First-principles data

The (1 1 1) face of cubic magnesium germanide (7.3 Å thick film) was studied in DFT-r2SCAN, where its average distance from each atom to its closest neighbor equals 2.714 Å, its film thickness t from the outermost nuclear positions equals 5.134 Å and its closest atom–atom distance equals 2.677 Å. hexagonal vanadium monoselenide (No. 194) was studied in HSE03 (remark: not the ground state), where its net magnetization equals 1.46 Bohr magnetons per atom. Within DFT-PBEsol, the (0001) face of trigonal Ti-W compound TiW2 (No. 164) (13.7 Å thick film) is found to have a surface energy σ of 3.97 J/m^2. The point defect V_Sc⁰ in rhombohedral scandium aluminum oxide (ScAl3O6) (No. 146) (40-atom supercell, referenced to the pure elements) was studied in SevenNet-0 (machine-learned potential), where its defect formation enthalpy ΔHf equals 11.92 eV. trigonal Lu-Sc-Os compound LuSc3Os8 (No. 156) was studied in PET-OMat-S (machine-learned potential), where its cell volume per atom equals 17.0 Å³ per atom. Within DFT-PBE, monoclinic hafnium titanium sulfide (HfTiS4) (No. 7) is found to have a cell volume per atom of 19.3 Å³ per atom. The point defect V_Mo⁰ in tetragonal W-Mo compound W7Mo (No. 115) (32-atom simulation cell) was studied in DFT-r2SCAN, where its density of electronic states g(E) within roughly 0.4 eV on either side of the Fermi level equals 0.478 states/eV per atom. Within DFT-PBE, tetragonal copper cadmium titanium sulfide (Cu2CdTiS4) (No. 121) is found to have a computed minimum vertical band gap of 0.896 eV. The (1 1 0) face of tetragonal tin disulfide (No. 122) (11.7 Å thick film) was studied in WC, where its conduction band minimum below the vacuum level equals 4.99 eV. In the lab, SnS2 (P-3m1) shows an electron affinity of 4.16 eV (single crystal, 300 K, slight surface contamination, possible band bending, XPS and IPES). Within PBE0@PBE, a sheet of AlCl3 (C2/m) (3 layers) is found to have a VBM depth below vacuum of 9.17 eV. Within PBEsol+D3(BJ), Se (C2) (remark: doubtful: it relaxed to a cell whose proportions differ from the given one's by over 8%) is found to have a cell volume per atom of 22.4 Å³ per atom. Experimentally, Se (P21/c) has a volume of 30.28 Å³/atom (diffraction). The point defect V_Ce⁰ in tetragonal cerium dioxide (No. 141) (30-atom simulation cell) was studied in DFT (LDA) (remark: doubtful: the moment doesn't fit the electron count, so bands are partly filled on this k-mesh), where its M_tot per cell equals 1.096 μB and its maximum local spin moment equals 0.097 μB. Within vdW-DF, the (0 1 0) face of orthorhombic palladium nickel silicide (PdNiSi2) (No. 31) (10.7 Å thick film) is found to have a density of electronic states g(E) within roughly 0.2 eV on either side of the Fermi level of 0.431 states/eV per atom. A sheet of Sb4Se3S3 (P2/m) (1 layer) was studied in PET-OMat-S+D3(BJ) (machine-learned potential), where its cleavage energy Ecl equals 0.34 J/m^2. Within DFT-r2SCAN, GaAl5 (C2/m) (remark: doubtful: it includes the strain energy of another functional's geometry) is found to have a ΔHf of 0.03 eV per atom. Within r2SCAN+D3(BJ), a two-dimensional (2D) nanosheet of orthorhombic niobium sulfide (Nb2S5) (No. 59) (layer count 1) is found to have a VBM depth below vacuum of 6.86 eV. The (010) surface of AlTaO4 (Pbcn) (11.3 Å film) was studied in DFT-PBE (remark: doubtful: it includes the strain energy of another functional's geometry), where its surface energy σ equals 1.14 J/m^2. Within PET-MAD-S 1.6 (machine-learned potential), tetragonal GeO8SiZr2 (No. 82) is found to have a Γ-point frequency of the computational cell's topmost phonon branch of 838.3 cm⁻¹ and an alloy formation enthalpy from the I41/a parent compounds ZrGeO4 and ZrSiO4 of 4.819 meV/atom. monoclinic As4S3Se3 (No. 8) was studied in PBE+D3(BJ), where its computed E_gap equals 0.75 eV. As measured, As4S3Se3 (amorphous) has an optical gap of 2.0 eV. monoclinic AlGa2N2Sb (No. 8) was studied in DFT-PBE, where its density of electronic states g(E) within roughly 0.4 eV on either side of the Fermi level equals 0.159 states/eV per atom. Within HSE06@PBE, a sheet of MoSeTe (P3m1) (2 layers) is found to have a conduction band minimum below the vacuum level of 3.21 eV. monoclinic Ge2N4Si (No. 11) was studied in DFT-PBEsol, where its computed maximum bandgap in the neighbourhood of the Fermi energy equals 2.757 eV and its computed occupied-unoccupied gap equals 2.757 eV. The (1 0 0) face of orthorhombic IrSbTe (No. 29) (6.4 Å thick film) was studied in PET-OMAD-S+D3(BJ) (machine-learned potential), where its surface energy σ equals 1.64 J/m^2. Bi substituting for Te in alpha-GeTe (R3m) (under +1% of biaxial strain in the (0001) plane, 1 in 16) was studied in optB88-vdW (remark: doubtful: it includes the strain energy of another functional's geometry), where its ΔE_sub equals 1.28 eV.